DFT results

Calculations on orthorhombic KNaS (No. 62) with GGA-PBEsol yield a ρ of 2.130 g/cm3, a mean nearest-neighbour distance of 2.921 Å, a length of lattice vector a of 7.707 Å, a cell parameter along the b axis of 4.578 Å, a cell length c of 8.320 Å and a ⟨dNN⟩ (S site, 9-fold coordination) of 3.065 Å. Measurements on it find a = 7.815, b = 4.597, c = 8.329 Å (X-ray diffraction, on the paper's own axes).
Calculations on tetragonal GeGa2Te4 (No. 119) with GGA-PBE yield a ρ of 6.097 g/cm3, a mean nearest-neighbour distance of 2.829 Å, a length of lattice vector a of 5.857 Å, a cell length c of 11.47 Å and a ⟨dNN⟩ (Ga site, 6-fold coordination) of 2.892 Å.
Calculations on trigonal RuNb2N3 (No. 164) with r²SCAN yield a ρ of 8.790 g/cm3, a mean nearest-neighbour distance of 2.168 Å, a length of lattice vector a of 3.190 Å, a cell length c of 7.049 Å and a ⟨dNN⟩ (Ru site, 6-fold coordination) of 2.141 Å.
With GGA-PBE, we obtain for cubic Sb2Pb2O7 (-1% uniaxial strain along [110]) a ρ of 8.030 g/cm3, a mean nearest-neighbour distance of 2.124 Å, a shortest Pb–X distance (X in the first shell) of 2.283 Å, a longest Pb bond length in the first coordination shell of 2.413 Å and an average lateral strain of 0.252 %.
With r²SCAN, we obtain for cubic VCl (No. 225) (remark: not the ground state) a ρ of 3.778 g/cm3, a mean nearest-neighbour distance of 2.668 Å, a length of lattice vector a of 5.336 Å and a ⟨dNN⟩ (Cl site, 6-fold coordination) of 2.668 Å.
With GGA-PBE, we obtain for rhombohedral MgGa2Sb2 (No. 166) a ρ of 5.019 g/cm3, a mean nearest-neighbour distance of 2.710 Å, a length of lattice vector a of 4.271 Å, a cell length c of 25.58 Å and a ⟨dNN⟩ (Sb site, 6-fold coordination) of 2.903 Å.
With GGA-PBE, we obtain for cubic Mg3As2 (No. 224) a ρ of 3.081 g/cm3, a mean nearest-neighbour distance of 2.691 Å, a length of lattice vector a of 6.215 Å and a ⟨dNN⟩ (As site, 6-fold coordination) of 2.691 Å. In experiments on it, a = 6.1 Å (diffraction). In experiments on Mg3As2 (cubic, Ia-3), the density is 3.148 g/cm³ (298 K).
With GGA-PBEsol, we obtain for tetragonal ordered PbHf0.5Ti0.5O3 (No. 123) a ρ of 9.409 g/cm3, a mean nearest-neighbour distance of 2.137 Å, a length of lattice vector a of 4.035 Å, a cell length c of 7.985 Å and a ⟨dNN⟩ (Hf site, 6-fold coordination) of 2.038 Å.
Calculations on hexagonal TaSTe (No. 187) with r²SCAN+D3(BJ) yield a ρ of 8.252 g/cm3, a mean nearest-neighbour distance of 2.636 Å, a length of lattice vector a of 3.466 Å, a cell length c of 13.18 Å and a ⟨dNN⟩ (Ta site, 6-fold coordination) of 2.636 Å.
With PBE+D3(BJ), we obtain for monoclinic AuTlCl4 (No. 12) a ρ of 5.720 g/cm3, a mean nearest-neighbour distance of 2.635 Å, a length of lattice vector a of 11.63 Å, a cell parameter along the b axis of 3.923 Å, a cell length c of 7.010 Å and an angle β between the conventional lattice vectors a and c of 99.74 deg.
Calculations on rock-salt VC (Fm-3m) with r²SCAN yield a ρ of 5.857 g/cm3, a mean nearest-neighbour distance of 2.074 Å, a length of lattice vector a of 4.148 Å and a ⟨dNN⟩ (C site, 6-fold coordination) of 2.074 Å. When it is measured, the density is 5.77 g/cm³ (face-centred cubic) and a = 4.16 Å.
Calculations on SrMg2 (Cmcm) with GGA-PBE yield a ρ of 2.347 g/cm3, a mean nearest-neighbour distance of 3.267 Å, a length of lattice vector a of 12.20 Å, a cell parameter along the b axis of 5.837 Å, a cell length c of 5.416 Å and a minimum distance from Mg to any other atom of 3.144 Å.
Calculations on alpha-Sn (No. 227) (+0.75% biaxial strain in the (001) plane) with r²SCAN yield a ρ of 5.524 g/cm3, a mean nearest-neighbour distance of 2.851 Å, a shortest Sn–X distance (X in the first shell) of 2.851 Å, a longest Sn bond length in the first coordination shell of 2.851 Å and an ε⊥ (normal to the (001) plane) of -0.726 %. In experiments on unstrained Sn (α (grey tin), cubic, Fd-3m), the density is 5769 kg/m³.
With r²SCAN, we obtain for trigonal Na2PtSi2 (No. 164) a ρ of 3.447 g/cm3, a mean nearest-neighbour distance of 2.533 Å, a length of lattice vector a of 5.012 Å, a cell length c of 6.582 Å and a ⟨dNN⟩ (Na site, 6-fold coordination) of 3.101 Å.
Calculations on cubic Ca3AsBr3 (No. 221) with GGA-PBEsol yield a ρ of 3.584 g/cm3, a mean nearest-neighbour distance of 2.931 Å, a length of lattice vector a of 5.862 Å and a ⟨dNN⟩ (Br site, 4-fold coordination) of 2.931 Å. Measurements on Ca3AsBr3 (Pm-3m) find a = 5.91 Å.
With GGA-PBE, we obtain for tetragonal CuGeP2 (No. 122) a ρ of 4.263 g/cm3, a mean nearest-neighbour distance of 2.300 Å, a length of lattice vector a of 5.390 Å, a cell length c of 10.63 Å and a ⟨dNN⟩ (Ge site, 4-fold coordination) of 2.371 Å.
With GGA-PBE, we obtain for rhombohedral TiTaO4 (No. 166) a ρ of 7.990 g/cm3, a mean nearest-neighbour distance of 2.092 Å, a length of lattice vector a of 3.559 Å, a cell length c of 16.64 Å and a ⟨dNN⟩ (Ti site, 8-fold coordination) of 2.186 Å.
Calculations on hexagonal Li9Si4 (No. 194) with GGA-PBE yield a ρ of 1.480 g/cm3, a mean nearest-neighbour distance of 2.531 Å, a length of lattice vector a of 4.409 Å, a cell length c of 23.30 Å and a d_avg (Si site to first-shell neighbours) of 2.800 Å.
With GGA-PBEsol, we obtain for tetragonal In2AlPSb2 (No. 119) a ρ of 4.969 g/cm3, a mean nearest-neighbour distance of 2.628 Å, a length of lattice vector a of 4.370 Å, a cell length c of 18.59 Å and a ⟨dNN⟩ (P site, 4-fold coordination) of 2.594 Å.
Calculations on ilmenite-type MgGeO3 (No. 148) with GGA-PBEsol yield a ρ of 4.922 g/cm3, a mean nearest-neighbour distance of 1.902 Å, a length of lattice vector a of 4.962 Å, a cell length c of 13.76 Å and a ⟨dNN⟩ (Ge site, 6-fold coordination) of 1.916 Å. In experiments on it, the density is 4.97 g/cm³ (ilmenite) and a = 4.933, c = 13.734 Å (ilmenite type, high-pressure phase).
With rev-vdW-DF2, we obtain for hexagonal NbW3Te8 (No. 187) a ρ of 8.872 g/cm3, a mean nearest-neighbour distance of 2.760 Å, a length of lattice vector a of 3.580 Å, a cell length c of 28.08 Å and a ⟨dNN⟩ (Te site, 3-fold coordination) of 2.760 Å.
With GGA-PBE, we obtain for tetragonal Mg2CdSbCl3 (No. 123) a ρ of 3.637 g/cm3, a mean nearest-neighbour distance of 2.760 Å, a length of lattice vector a of 5.687 Å, a cell length c of 5.492 Å and a ⟨dNN⟩ (Sb site, 6-fold coordination) of 2.811 Å.
Calculations on cubic CeS (No. 225) with GGA-PBE yield a ρ of 6.216 g/cm3, a mean nearest-neighbour distance of 2.844 Å, a length of lattice vector a of 5.687 Å and a ⟨dNN⟩ (Ce site, 6-fold coordination) of 2.844 Å. When CeS (Fm-3m) is measured, the density is 5.9 g/cm³ (cubic, 293 K) and a = 5.779 Å (NaCl type, 298 K).
With GGA-PBE, we obtain for tetragonal Ge2InTaO6 (No. 123) a ρ of 6.584 g/cm3, a mean nearest-neighbour distance of 2.133 Å, a length of lattice vector a of 4.058 Å, a cell length c of 8.224 Å and a ⟨dNN⟩ (Ge site, 12-fold coordination) of 2.902 Å.
Calculations on monoclinic HfWN2 (No. 8) with GGA-PBEsol yield a ρ of 15.07 g/cm3, a mean nearest-neighbour distance of 2.190 Å, a length of lattice vector a of 12.64 Å, a cell parameter along the b axis of 2.952 Å, a cell length c of 7.672 Å and an angle β between the conventional lattice vectors a and c of 115.6 deg.
Calculations on rhombohedral ordered CdS0.5Se0.5 (No. 166) with GGA-PBE yield a ρ of 6.293 g/cm3, a mean nearest-neighbour distance of 2.791 Å, a length of lattice vector a of 3.969 Å, a cell length c of 19.48 Å and a ⟨dNN⟩ (Cd site, 6-fold coordination) of 2.809 Å.
Calculations on monoclinic PbSi2N4 (No. 11) with GGA-PBEsol yield a ρ of 5.847 g/cm3, a mean nearest-neighbour distance of 1.783 Å, a length of lattice vector a of 8.088 Å, a cell parameter along the b axis of 3.084 Å, a cell length c of 8.308 Å and an angle β between the conventional lattice vectors a and c of 118.9 deg.
With GGA-PBE, we obtain for double perovskite Cs2AgGaBr6 (Fm-3m) a ρ of 4.628 g/cm3, a mean nearest-neighbour distance of 2.894 Å, a length of lattice vector a of 10.98 Å and a ⟨dNN⟩ (Ga site, 6-fold coordination) of 2.614 Å.
With GGA-PBE, we obtain for orthorhombic CdZnGeO4 (No. 51) a ρ of 6.130 g/cm3, a mean nearest-neighbour distance of 1.975 Å, a length of lattice vector a of 6.125 Å, a cell parameter along the b axis of 3.145 Å, a cell length c of 8.842 Å and a ⟨dNN⟩ (Ge site, 6-fold coordination) of 1.991 Å.
Calculations on rhombohedral ScBN2 (No. 160) with GGA-PBE yield a ρ of 3.434 g/cm3, a mean nearest-neighbour distance of 1.710 Å, a length of lattice vector a of 3.016 Å, a cell length c of 15.43 Å and a ⟨dNN⟩ (Sc site, 4-fold coordination) of 2.029 Å.
Calculations on tetragonal Zr2SiN4 (No. 122) with GGA-PBE yield a ρ of 4.938 g/cm3, a mean nearest-neighbour distance of 1.848 Å, a length of lattice vector a of 7.311 Å, a cell length c of 6.708 Å and a ⟨dNN⟩ (Zr site, 4-fold coordination) of 2.134 Å.
Calculations on hexagonal ordered CoSe0.5S0.5 (No. 187) with GGA-PBEsol yield a ρ of 7.352 g/cm3, a mean nearest-neighbour distance of 2.335 Å, a length of lattice vector a of 3.418 Å, a cell length c of 5.110 Å and a ⟨dNN⟩ (Co site, 6-fold coordination) of 2.351 Å.